Computed values

| formula | space group | case | functional | remark | result | experiment |
|---|---|---|---|---|---|---|
| Li | Im-3m | started as I-43d | PBE+D3(BJ) | - | volume per atom 19 Å^3/atom | volume 21.61 Å³/atom (293 K, diffraction) |
| GeBiSb3Te7 | P3m1 | -1.6% uniaxial strain along [1-100] | rev-vdW-DF2 | - | volume per atom 32 Å^3/atom | - |
| La<sub>2</sub>CrFeO<sub>6</sub> | Fm-3m | - | DFT-PBE | not the ground state | net magnetic moment μ 0.7 Bohr magnetons per atom | - |
| ZrAs | P63/mmc | started as NiAs type | DFT-PBE | - | ΔE<sub>f</sub> -1.1 eV atom⁻¹ | - |